Calculated properties

Q: What does DFT-PBEsol give for cubic Sc4As3P [Pm-3m, no. 221]?
A: The modulus of rigidity (Hill average) is 59.34 GPa, the E_VRH is 147.5 GPa, the highest phonon frequency at q = 0 for the cell used in the calculation is 274.9 cm⁻¹, the mixing enthalpy with respect to Fm-3m ScAs and Fm-3m ScP is 8.912 meV atom⁻¹, the Poisson's ratio from the Hill-averaged bulk and shear moduli is 0.243 and the longitudinal sound velocity vl (polycrystalline) is 6.122 km s⁻¹.

Q: What does DFT-PBEsol give for tetragonal AlBN2 [P-4m2, no. 115] (+1.5% shear strain between [001] and [100])?
A: The modulus of rigidity (Hill average) is 182.4 GPa, the E_VRH is 446.4 GPa, the energy relative to the unstrained structure is 1.143 meV atom⁻¹, the stress in shear is 3.043 GPa and the Poisson's ratio from the Hill-averaged bulk and shear moduli is 0.224.

Q: What does DFT (LDA) give for GeSSe [P3m1]?
A: The modulus of rigidity (Hill average) is 22.38 GPa, the E_VRH is 57.22 GPa, the elastic tensor component C11 is 137.0 GPa, the elastic tensor component C12 is 49.07 GPa, the elastic tensor component C13 is 22.81 GPa and the elastic tensor component C33 is 32.18 GPa.

Task: estimate the DFT-PBEsol result for BaHI [P4/nmm].
Answer: modulus of rigidity (Hill average) 17.22 GPa, E_VRH 43.24 GPa, elastic tensor component C11 54.63 GPa, elastic tensor component C12 22.59 GPa and elastic tensor component C13 20.09 GPa

Task: estimate the PET-OMAD-S (machine-learned potential) result for trigonal InAlP2 [P3m1, no. 156].
Answer: modulus of rigidity (Hill average) 34.19 GPa, E_VRH 88.70 GPa, elastic tensor component C11 120.0 GPa, elastic tensor component C12 54.25 GPa, elastic tensor component C13 40.27 GPa and elastic tensor component C33 146.9 GPa

Q: What does PET-OMAD-S (machine-learned potential) give for orthorhombic TiMo3 [Cmmm, no. 65]?
A: The modulus of rigidity (Hill average) is 67.59 GPa, the E_VRH is 183.1 GPa, the Poisson's ratio from the Hill-averaged bulk and shear moduli is 0.354, the longitudinal sound velocity vl (polycrystalline) is 5.745 km s⁻¹, the transverse sound velocity vt of the polycrystalline aggregate is 2.728 km s⁻¹ and the Debye characteristic temperature from elastic data is 367.7 K.

Task: estimate the PET-OMAD-S (machine-learned potential) result for niccolite (NiAs) (at 4 GPa).
Answer: modulus of rigidity (Hill average) 45.70 GPa, E_VRH 125.1 GPa, elastic tensor component C11 207.3 GPa, elastic tensor component C12 144.6 GPa, elastic tensor component C13 123.8 GPa and elastic tensor component C33 234.9 GPa

Q: What does DFT-PBEsol give for rock salt NaF [Fm-3m, no. 225]?
A: The modulus of rigidity (Hill average) is 31.52 GPa, the E_VRH is 77.81 GPa, the elastic tensor component C11 is 102.9 GPa, the elastic tensor component C12 is 21.79 GPa, the elastic tensor component C44 is 26.61 GPa and the highest phonon frequency at q = 0 for the cell used in the calculation is 281.4 cm⁻¹.
When it is measured, the shear modulus is 31 GPa (polycrystal, 298 K), the Young's modulus is 76 GPa, the C11 is 97.1 GPa (villiaumite, single crystal, 298 K), the C12 is 23.8 GPa (cubic, single crystal) and the C44 is 28 GPa (300 K).

Q: What does DFT-PBEsol give for zinc blende ZnSe (at 3 GPa)?
A: The modulus of rigidity (Hill average) is 28.45 GPa, the E_VRH is 76.22 GPa, the elastic tensor component C11 is 101.9 GPa, the elastic tensor component C12 is 67.83 GPa and the elastic tensor component C44 is 40.11 GPa.
Experimentally, ZnSe (F-43m) at ambient pressure has a shear modulus of 28.5 GPa (polycrystal), a Young's modulus of 70.3 GPa and a C12 of 46.2 GPa. Experimentally, ZnSe (zinc blende, F-43m) at ambient pressure has a C11 of 87.2 GPa and a C44 of 40.6 GPa.

Task: estimate the PET-OMAD-S (machine-learned potential) result for CsCl-type CaTl.
Answer: modulus of rigidity (Hill average) 15.76 GPa, E_VRH 41.05 GPa, elastic tensor component C11 42.74 GPa, elastic tensor component C12 30.59 GPa, elastic tensor component C44 29.17 GPa and Poisson's ratio from the Hill-averaged bulk and shear moduli 0.302

Q: What does DFT-PBEsol give for halite (NaCl)?
A: The modulus of rigidity (Hill average) is 15.26 GPa, the E_VRH is 38.29 GPa, the elastic tensor component C11 is 55.24 GPa, the elastic tensor component C12 is 11.34 GPa, the elastic tensor component C44 is 11.92 GPa and the Poisson's ratio from the Hill-averaged bulk and shear moduli is 0.254.
Measurements on it find a shear modulus of 15 GPa (300 K), a Young's modulus of 40 GPa (polycrystal, hot forged), a C11 of 48.7 GPa (single crystal, 300 K), a C12 of 12.7 GPa (NaCl type, single crystal), a C44 of 12.6 GPa (rock-salt, single crystal, 293 K) and a Poisson's ratio of 0.255 (isotropic average of measured elastic constants).

Task: estimate the PET-OMAD-S (machine-learned potential) result for hexagonal Rh3Cu [P-6m2, no. 187].
Answer: modulus of rigidity (Hill average) 114.7 GPa, E_VRH 298.2 GPa, elastic tensor component C11 449.2 GPa, elastic tensor component C12 153.4 GPa, elastic tensor component C13 160.2 GPa and elastic tensor component C33 399.8 GPa

Q: What does DFT-PBEsol give for rhombohedral ScYN2 [R3m, no. 160]?
A: The modulus of rigidity (Hill average) is 33.31 GPa, the E_VRH is 92.10 GPa, the elastic tensor component C11 is 191.4 GPa, the elastic tensor component C12 is 103.2 GPa and the elastic tensor component C13 is 92.44 GPa.

Task: estimate the PET-OMAD-S (machine-learned potential) result for cubic AlP.
Answer: modulus of rigidity (Hill average) 42.87 GPa, E_VRH 109.7 GPa, elastic tensor component C11 121.3 GPa, elastic tensor component C12 63.66 GPa, elastic tensor component C44 55.98 GPa and highest phonon frequency at q = 0 for the cell used in the calculation 431.8 cm⁻¹

Q: What does PET-OMAD-S (machine-learned potential) give for tetragonal GaAl2P2As [I-4m2, no. 119]?
A: The modulus of rigidity (Hill average) is 40.43 GPa, the E_VRH is 103.0 GPa, the elastic tensor component C11 is 139.6 GPa, the elastic tensor component C12 is 31.41 GPa, the elastic tensor component C13 is 57.78 GPa and the elastic tensor component C33 is 112.2 GPa.

Q: What does PET-OMAD-S (machine-learned potential) give for cubic Sc3InN4 [Pm-3m, no. 221]?
A: The modulus of rigidity (Hill average) is 136.8 GPa, the E_VRH is 333.6 GPa, the highest phonon frequency at q = 0 for the cell used in the calculation is 540.4 cm⁻¹, the mixing enthalpy with respect to Fm-3m ScN and Fm-3m InN is 66.62 meV atom⁻¹, the Poisson's ratio from the Hill-averaged bulk and shear moduli is 0.219 and the longitudinal sound velocity vl (polycrystalline) is 8.314 km s⁻¹.

Q: What does PET-OMAD-S (machine-learned potential) give for rock salt PbTe?
A: The modulus of rigidity (Hill average) is 19.82 GPa, the E_VRH is 50.95 GPa, the elastic tensor component C11 is 114.9 GPa, the elastic tensor component C12 is 1.93 GPa, the elastic tensor component C44 is 8.03 GPa and the highest phonon frequency at q = 0 for the cell used in the calculation is 71.53 cm⁻¹.
In the lab, PbTe (Fm-3m) shows a shear modulus of 22.6 GPa, a Young's modulus of 58 GPa, a C11 of 107.2 GPa (altaite, 298 K), a C12 of 7.7 GPa (300 K) and a C44 of 13.43 GPa (altaite, 298 K).

Q: What does PET-OMat-S (machine-learned potential) give for tetragonal CaAl2S4 [I-4, no. 82] (remark: doubtful: it relaxed to a cell whose proportions differ from the given one's by over 8%)?
A: The modulus of rigidity (Hill average) is 12.70 GPa, the E_VRH is 32.78 GPa, the elastic tensor component C11 is 73.23 GPa, the elastic tensor component C12 is 21.96 GPa, the elastic tensor component C13 is 21.02 GPa and the elastic tensor component C33 is 19.50 GPa.

Q: What does PET-OMat-S (machine-learned potential) give for trigonal B2NP [P3m1, no. 156]?
A: The modulus of rigidity (Hill average) is 179.3 GPa, the E_VRH is 418.4 GPa, the elastic tensor component C11 is 424.3 GPa, the elastic tensor component C12 is 75.96 GPa, the elastic tensor component C13 is 75.17 GPa and the elastic tensor component C33 is 602.9 GPa.

Q: What does DFT-PBEsol give for zinc blende BP [F-43m, no. 216] (-2% uniaxial strain along [111])?
A: The modulus of rigidity (Hill average) is 167.6 GPa, the E_VRH is 383.6 GPa, the energy relative to the unstrained structure is 6.570 meV atom⁻¹, the uniaxial stress (tension positive) is -8.602 GPa and the Poisson's ratio from the Hill-averaged bulk and shear moduli is 0.145.
Experiment gives unstrained BP (F-43m) a shear modulus of 136 GPa, a Young's modulus of 324 GPa and a Poisson's ratio of 0.19.

Q: What does PET-OMAD-S (machine-learned potential) give for wulfenite (PbMoO4) [I41/a]?
A: The modulus of rigidity (Hill average) is 24.79 GPa, the E_VRH is 66.52 GPa, the elastic tensor component C11 is 107.3 GPa, the elastic tensor component C12 is 67.08 GPa, the elastic tensor component C13 is 50.30 GPa and the elastic tensor component C33 is 89.24 GPa.
In the lab, PbMoO4 (I41/a) shows a shear modulus of 24 GPa, a Young's modulus of 66 GPa, a C11 of 109.2 GPa (experiment of Coquin 1971), a C12 of 68.3 GPa (experiment of Coquin 1971), a C13 of 50.7 GPa (experiment of Gabrielyan 1975) and a C33 of 91.7 GPa (single crystal).

Q: What does PET-OMAD-S (machine-learned potential) give for AlB2-type HfB2 (at 5 GPa)?
A: The modulus of rigidity (Hill average) is 217.2 GPa, the E_VRH is 500.9 GPa, the elastic tensor component C11 is 562.3 GPa, the elastic tensor component C12 is 52.27 GPa, the elastic tensor component C13 is 140.5 GPa and the elastic tensor component C33 is 382.5 GPa.
In the lab, HfB2 (AlB2 type, P6/mmm) at ambient pressure shows a Young's modulus of 500 GPa. In the lab, HfB2 (P6/mmm) at ambient pressure shows a shear modulus of 228 GPa.

Q: What does DFT-PBEsol give for antifluorite Li2S [Fm-3m]?
A: The modulus of rigidity (Hill average) is 33.66 GPa, the E_VRH is 79.89 GPa, the elastic tensor component C11 is 86.13 GPa, the elastic tensor component C12 is 20.70 GPa and the elastic tensor component C44 is 34.31 GPa.

Q: What does PET-OMAD-S (machine-learned potential) give for cubic MgLi2In [Fm-3m, no. 225]?
A: The modulus of rigidity (Hill average) is 21.13 GPa, the E_VRH is 51.94 GPa, the elastic tensor component C11 is 42.46 GPa, the elastic tensor component C12 is 26.73 GPa, the elastic tensor component C44 is 39.89 GPa and the Poisson's ratio from the Hill-averaged bulk and shear moduli is 0.229.

Task: estimate the MACE-MPA-0 (machine-learned potential) result for rhombohedral WVC2 [R3m, no. 160].
Answer: modulus of rigidity (Hill average) 31.34 GPa, E_VRH 89.26 GPa, elastic tensor component C11 226.8 GPa, elastic tensor component C12 162.6 GPa, elastic tensor component C13 179.7 GPa and elastic tensor component C33 286.8 GPa

Q: What does PET-MAD-S 1.6+D3(BJ) (machine-learned potential) give for tetragonal Li2Zn2AsP [P-4m2, no. 115] (1 + 1 superlattice)?
A: The modulus of rigidity (Hill average) is 53.34 GPa, the E_VRH is 125.6 GPa, the Poisson's ratio from the Hill-averaged bulk and shear moduli is 0.177, the longitudinal sound velocity vl (polycrystalline) is 5.581 km s⁻¹, the transverse sound velocity vt of the polycrystalline aggregate is 3.496 km s⁻¹ and the Debye characteristic temperature from elastic data is 456.0 K.

Task: estimate the DFT-PBEsol result for gamma-LiBO2 (-0.75% biaxial strain in the (001) plane).
Answer: modulus of rigidity (Hill average) 114.5 GPa, E_VRH 280.7 GPa, elastic tensor component C11 329.7 GPa, elastic tensor component C12 51.04 GPa and elastic tensor component C13 134.7 GPa

Q: What does DFT-PBEsol give for half-Heusler LuNiSb [F-43m]?
A: The modulus of rigidity (Hill average) is 67.32 GPa, the E_VRH is 167.1 GPa, the elastic tensor component C11 is 211.8 GPa, the elastic tensor component C12 is 55.20 GPa and the elastic tensor component C44 is 60.87 GPa.

Q: What does PET-MAD-S 1.6 (machine-learned potential) give for HfVNb2N4 [P-6m2]?
A: The modulus of rigidity (Hill average) is 178.8 GPa, the E_VRH is 436.3 GPa, the elastic tensor component C11 is 514.4 GPa, the elastic tensor component C12 is 163.4 GPa, the elastic tensor component C13 is 97.66 GPa and the elastic tensor component C33 is 594.4 GPa.

Q: What does PET-OMAD-S (machine-learned potential) give for hexagonal close-packed Y?
A: The modulus of rigidity (Hill average) is 21.50 GPa, the E_VRH is 53.83 GPa, the elastic tensor component C11 is 64.48 GPa, the elastic tensor component C12 is 19.66 GPa, the elastic tensor component C13 is 23.06 GPa and the elastic tensor component C33 is 64.74 GPa.
When it is measured, the shear modulus is 25.4 GPa (low reliability), the Young's modulus is 63.6 GPa (hcp), the C11 is 77.9 GPa (hexagonal, single crystal, 298 K, adiabatic), the C12 is 28.5 GPa (single crystal, 300 K), the C13 is 21 GPa (hcp, single crystal, 350 K) and the C33 is 76.9 GPa (hexagonal, single crystal, 298 K, adiabatic).

Q: What does PET-OMAD-S (machine-learned potential) give for Na [Im-3m]?
A: The modulus of rigidity (Hill average) is 2.15 GPa, the E_VRH is 5.93 GPa, the elastic tensor component C11 is 8.31 GPa, the elastic tensor component C12 is 7.85 GPa, the elastic tensor component C44 is 6.13 GPa and the highest phonon frequency at q = 0 for the cell used in the calculation is 127.1 cm⁻¹.
Experiment gives it a shear modulus of 2.53 GPa (bcc, 298 K), a Young's modulus of 6.8 GPa (bcc, 298 K), a C11 of 7.39 GPa (bcc, single crystal), a C12 of 6.47 GPa (bcc, single crystal, 299 K, adiabatic) and a C44 of 4.19 GPa (cubic, single crystal, 299 K).

Task: estimate the PET-OMAD-S (machine-learned potential) result for B1 MgTe.
Answer: modulus of rigidity (Hill average) 30.86 GPa, E_VRH 77.43 GPa, elastic tensor component C11 104.2 GPa, elastic tensor component C12 26.79 GPa, elastic tensor component C44 26.52 GPa and Poisson's ratio from the Hill-averaged bulk and shear moduli 0.255